First-principles data

Within PW91, a (110)-oriented film of NiFe (around 9 Å thick, {100} surface in the parent cubic setting) is found to have a calculated band-gap energy of 0.00 eV.
A neutral silicon monovacancy (V_Si) in cubic SiSn (No. 216) (simulation box of 32 atoms) was studied in DFT-PBEsol, where its mean radial shift ⟨Δr⟩ of the defect's first neighbours (negative if inward) equals -0.283 Å and its largest displacement magnitude among host-lattice atoms equals 0.283 Å.
rhombohedral Li5Sn2(0001) (No. 166) (13.2 Å slab) was studied in DFT-PBE, where its average distance from each atom to its closest neighbor equals 2.818 Å, its film thickness (nucleus to nucleus) equals 12.49 Å and its closest atom–atom distance equals 2.778 Å.
I substituting for Se in Sn3S4Se2 (P-3m1) (25% I) was studied in r2SCAN+D3(BJ) (remark: doubtful), where its M_tot per cell equals 0.278 Bohr magnetons and its maximum spin magnetic moment on a single atom equals 0.056 Bohr magnetons.
A neutral Al vacancy in RuPd4AlI2 (I4/mmm) (32-atom cell, from the pure elements) was studied in PBE+D3(BJ), where its formation energy equals 4.48 eV.
Within DFT-PBEsol, FeCoPtNi (Cm) is found to have a mean separation ⟨d⟩ between platinum and its 12 closest neighbors of 2.572 Å and a mean separation ⟨d⟩ between cobalt and its 12 closest neighbors of 2.560 Å.
The (11-20) surface of GaAl2P3 (P3m1) (7.7 Å film) was studied in DFT-PBEsol, where its EA equals 4.30 eV.
Within DFT-PBEsol, monoclinic HfVSe4 (No. 12) (remark: doubtful: it includes the strain energy of another functional's geometry) is found to have a formation energy of -0.96 eV per atom.
The (100) surface of Pb2SnTiO6 (I4/m) (11.4 Å film) was studied in DFT (LDA) (remark: doubtful: it includes the strain energy of another functional's geometry), where its surface formation energy equals 1.15 J m-2.
Within DFT-r2SCAN, Mo substituting for W in NbWCN (P3m1) (1 in 9) is found to have a N(E) within ~0.4 eV of E_F of 0.250 states/eV per atom.
B2 AuMg(110) (No. 221) (18.4 Å slab) was studied in PBE+D3(BJ), where its workfunction equals 4.12 eV.
Within DFT-r2SCAN, wurtzite magnesium monoxide is found to have a formation energy of -2.92 eV per atom. When MgO (rock salt, Fm-3m) is measured, the formation enthalpy is -143.9 kcal/mol.
Germanium incorporated on the bismuth sublattice (Ge_Bi) in demicheleite-(Cl) (bismuth thiochloride) (1 out of 8) was studied in PBE+D3(BJ), where its calculated largest eigenvalue gap in the neighborhood of the Fermi level equals 1.131 eV and its calculated HOMO-LUMO gap equals 0.350 eV. Measurements on undoped BiSCl (Pnma) find a band gap of 1.9 eV (powder).
alpha-elemental iron(110) (17.7 Å slab) was studied in DFT-r2SCAN, where its workfunction equals 4.87 eV. In experiments on it, the work function is 5.05 eV (bcc, single crystal, (110) face).
Within DFT-PBE, gallium incorporated on the zinc sublattice (Ga_Zn) (12-fold site) in cubic SrZn13 (No. 226) (1 out of 26) is found to have a N(E) within ~0.4 eV of E_F of 0.196 states/eV per atom.
A (001)-oriented film of lead monoselenide (t ≈ 9 Å, outermost Pb atoms replaced with Mg) was studied in WC, where its calculated band-gap energy equals 0.31 eV.
trigonal ZrSnSe4 (No. 164) was studied in PBE+D3(BJ), where its lattice parameter a equals 3.789 Å and its length of lattice vector c equals 24.16 Å.
Cd2HfO4 (Pbam) was studied in DFT-PBE, where its calculated band-gap energy equals 1.36 eV.
orthorhombic In3AsSb2(010) (No. 44) (6.8 Å slab) was studied in DFT-r2SCAN, where its surface formation energy equals 0.49 J m-2.
Within rSCAN, a (110)-oriented film of elemental tantalum (thickness ≈ 14 Å) is found to have a workfunction of 4.92 eV.
A neutral aluminum antisite on the arsenic site (Al_As) in trigonal Ga2AlAsSb2 (No. 156) (relative to the pure elements, supercell of 24 atoms) was studied in DFT (LDA) (remark: doubtful: it includes the strain energy of another functional's geometry), where its formation energy equals 1.98 eV.
Within DFT (LDA), a nanosheet of monoclinic indium(II) sulfide (No. 12) (3 ML) is found to have an EA of 4.29 eV.
A nanosheet of SnSiS2Se2 was studied in DFT-PBEsol (remark: doubtful: the cell and its end members may not have kept one structure), where its alloy formation energy referenced to the corresponding SiSSe and SnSSe sheets equals 44.57 meV/atom.
Within PBE+D3(BJ), a sheet of CuSe (P4/nmm) (3 layers) is found to have a workfunction of 5.50 eV.